{"formula": "cadmium telluride (CdTe)", "case": "+2% biaxial strain in the (001) plane", "xc": "LDA", "volume [Å^3/atom]": 33.0, "expt.": "unstrained CdTe (F-43m): volume 34.01 Å³/atom (diffraction)"}
{"formula": "α-tin", "sg": "Fd3̄m, #227", "xc": "PBE", "volume [Å^3/atom]": 36.6, "expt.": "volume 34.19 Å³/atom (diffraction)"}
{"formula": "hcp Tc", "sg": "P63/mmc", "xc": "r2SCAN", "volume [Å^3/atom]": 14.2, "expt.": "volume 14.30 Å³/atom (diffraction)"}
{"formula": "GeC", "sg": "R-3m", "case": "+1.2% uniaxial strain along [0001]", "xc": "PET-OMAD-S (machine-learned potential)", "volume [Å^3/atom]": 12.3}
{"formula": "SrPb3", "sg": "Pm-3m", "xc": "PBEsol", "volume [Å^3/atom]": 30.3, "expt.": "SrPb3 (P4/mmm): volume 30.84 Å³/atom (diffraction)"}
{"formula": "AlGa₂N₃", "sg": "Imm2, #44", "xc": "LDA", "volume [Å^3/atom]": 10.8}
{"formula": "CuAu-I AlAs₂Ga", "xc": "GFN1-xTB (tight binding)", "volume [Å^3/atom]": 22.8}
{"formula": "B2 ScAg", "sg": "Pm-3m", "case": "+1% uniaxial strain along [001]", "xc": "PBE", "volume [Å^3/atom]": 20.3, "expt.": "unstrained ScAg (Pm-3m): volume 19.86 Å³/atom (diffraction)"}
{"formula": "In3W", "sg": "Fm-3m", "xc": "PBEsol", "volume [Å^3/atom]": 20.6}
{"formula": "tetragonal magnesium hydride", "xc": "PBE", "volume [Å^3/atom]": 10.2, "expt.": "volume 10.27 Å³/atom (diffraction)"}
{"formula": "2H-silicon", "xc": "SCC-DFTB (tight binding)", "volume [Å^3/atom]": 20.4, "expt.": "Si (Fd-3m): volume 20.02 Å³/atom (298 K, diffraction)"}
{"formula": "Zr3CN", "sg": "R3m", "xc": "PET-OMat-S (machine-learned potential)", "volume [Å^3/atom]": 15.2}